| Formula | Space group | experiment | Method | Remark | Result |
|---|---|---|---|---|---|
| Mg7S5Se2 | I-4m2 | - | SevenNet-l3i5+D3(BJ) (machine-learned potential) | - | bulk modulus 57 GPa |
| Si2N2O | Cmc21 | volume = 11.76 Å³/atom (diffraction) | revPBE+D3(BJ) | - | volume 11.6 Å³ per atom |
| wurtzite GaP | P6_3mc | GaP (F-43m): electronic permittivity = 9.11 (300 K) | DFT-PBEsol | doubtful | mean electronic relative permittivity 10.37 |
| Ti2CrN3 | C2/c | - | PW91 | doubtful: it includes the strain energy of another functional's geometry | energy relative to the C2/m order -0.989 meV/atom |